DFT results

When TiO2 [P42/nmc] is calculated with r²SCAN+SOC, the volume is 9.8 Å³ per atom. In the lab, TiO2 (P42/mnm) shows a volume of 10.38 Å³/atom (diffraction).